Calculated properties

Q: What does GW (G0W0 from r2SCAN) give for SrDy2O4 (Pnma) (remark: 4f levels left out)?
A: The theoretical band gap is 6.01 eV.

Q: What does HSE06 hybrid DFT give for lithium indium ditelluride (P-4m2)?
A: The theoretical band gap is 1.69 eV.
As measured, LiInTe2 (chalcopyrite, I-42d) has a band gap of 1.46 eV.

Q: What does HSE06 hybrid DFT give for O3 Sb1 Y3 (Pnma)?
A: The theoretical band gap is 0.87 eV.

Q: What does DFT (PBEsol) give for Bi2 Cd1 Ir2 La1 (P-4m2)?
A: The theoretical band gap is 0.00 eV.

Task: estimate the r2SCAN+rVV10 result for Hf1 Pt2 S6 (P3m1).
Answer: theoretical band gap 0.77 eV

Q: What does HSE06 hybrid DFT give for Cu1 K1 Si1 Te3 (P2$_1$3)?
A: The theoretical band gap is 1.85 eV.

Q: What does HSE06 hybrid DFT give for Ba6 Gd2 O18 Te3 (I4/mmm)?
A: The theoretical band gap is 4.82 eV.

Q: What does HSE06 hybrid DFT give for Ag2 Ge1 Hg1 Te4 (I-4)?
A: The theoretical band gap is 0.55 eV.

Task: estimate the HSE06 hybrid DFT result for Mg2 N2 Sr1 (Pnma).
Answer: theoretical band gap 3.15 eV

Q: What does r2SCAN meta-GGA give for VCr2SiB5 (Pmm2) (no spin)?
A: The theoretical band gap is 0.00 eV.

Task: estimate the HSEsol result for Mg2 N3 Ta1 (C2/c).
Answer: theoretical band gap 1.54 eV

Q: What does DD-r2SCANH with spin-orbit coupling give for Bi1 O6 Te1 V1 (P2$_1$2$_1$2)?
A: The theoretical band gap is 2.47 eV.

Q: What does HSE06 hybrid DFT give for titanium nitride fluoride (P4/nmm)?
A: The theoretical band gap is 1.51 eV.

Task: estimate the HSE06 hybrid DFT result for Ag3PTe4 (Pmn21).
Answer: theoretical band gap 0.64 eV

Q: What does HSE06 hybrid DFT give for Ag2 Cd3 Hg1 O24 Sr4 V6 (C2/c)?
A: The theoretical band gap is 3.69 eV.

Q: What does HSE06 hybrid DFT give for RaNiO3 (Imma)?
A: The theoretical band gap is 3.29 eV.

Task: estimate the HSE06 hybrid DFT result for V2O5 (P4/n).
Answer: theoretical band gap 2.70 eV
In experiments on V2O5 (layered bulk V2O5, Pmmn), the optical gap is 2.35 eV (optical measurement from earlier literature).

Q: What does HSE06 hybrid DFT give for TaCu3Po4 (P-42m)?
A: The theoretical band gap is 0.61 eV.

Task: estimate the HSE06 hybrid DFT result for Ba1 La2 Te4 (Fd-3m).
Answer: theoretical band gap 2.40 eV

Q: What does r2SCAN meta-GGA give for AlB2-type DyGa$_2$ (remark: 4f levels left out)?
A: The theoretical band gap is 0.00 eV.

Q: What does HSE06+D3 give for TiNbO4(OH) (Pnma)?
A: The theoretical band gap is 4.74 eV.

Q: What does r2SCAN+rVV10 give for Ag1 Cs1 Rb1 Ta1 Te4 (P-1)?
A: The theoretical band gap is 1.47 eV.

Q: What does HSE06 hybrid DFT give for B1 K3 Se3 (P6$_3$/m)?
A: The theoretical band gap is 2.99 eV.

Q: What does HSE06 hybrid DFT give for Dy6 O12 Re1 (P2$_1$/c) (remark: 4f levels left out)?
A: The theoretical band gap is 2.19 eV.